We ran LDA on AGS (AgGaS₂) in Pmn2₁, no. 31 and found that its volume per atom is 21 Å³/atom. As measured, AgGaS2 (I-42d) has a volume of 21.30 Å³/atom (diffraction).